First-principles data

Task: estimate the HSE06+D3 result for tetragonal lanthanum oxychloride.
Answer: calculated minimum direct band gap 5.62 eV

Task: estimate the r2SCAN0 result for copper aluminate (Fd-3m, #227).
Answer: calculated minimum direct band gap 4.44 eV

Q: What does HSE06 give for Ba4B11O20F (Cmc21)?
A: The calculated minimum direct band gap is 6.67 eV.

Task: estimate the PBE+D3 result for pyrophanite (manganese titanate) (remark: D3 may have made this false).
Answer: calculated minimum direct band gap 1.53 eV

Q: What does an optimally tuned hybrid with spin-orbit coupling give for olivine-type cadmium orthogermanate (structure relaxed at the r²SCAN level)?
A: The calculated minimum direct band gap is 3.61 eV.

Q: What does r2SCAN0 give for huanzalaite (magnesium tungstate) (structure relaxed at the r²SCAN level)?
A: The calculated minimum direct band gap is 5.99 eV.
In the lab, it shows a band gap of 4.06 eV (wolframite, monoclinic).

Task: estimate the PBE0 result for InSb2Se4Br (C2/m) (on the r2SCAN+rVV10 structure).
Answer: calculated minimum direct band gap 2.25 eV
In the lab, it shows a band gap of 1.35 eV (UV-vis diffuse reflectance).

Task: estimate the PBE0 result for orthorhombic beryllium silicon nitride (Pna21, #33).
Answer: calculated minimum direct band gap 7.42 eV

Q: What does LC-ωPBE give for cesium gadolinium cadmium selenide (CsGdCdSe3) (Cmcm, #63) (after r2SCAN+rVV10 structural relaxation)?
A: The calculated minimum direct band gap is 7.75 eV.
In experiments on CsGdCdSe3 (Cmcm), the band gap is 2.54 eV (single crystal, (001) face).

Task: estimate the RPBE result for Na2ZnGe2Se6 (I4/mcm, #140).
Answer: calculated minimum direct band gap 1.65 eV

Q: What does HSE06, corrected for spin-orbit coupling give for cesium antimony bromide (P-3m1, #164)?
A: The calculated minimum direct band gap is 2.45 eV.
In the lab, it shows a band gap of 2.36 eV (trigonal).

Q: What does CAM-B3LYP give for CsCl-type cesium iodide (after r2SCAN+rVV10 structural relaxation)?
A: The calculated minimum direct band gap is 7.80 eV.
In the lab, CsI (Pm-3m) shows a band gap of 6.3 eV (B2 (CsCl-type)).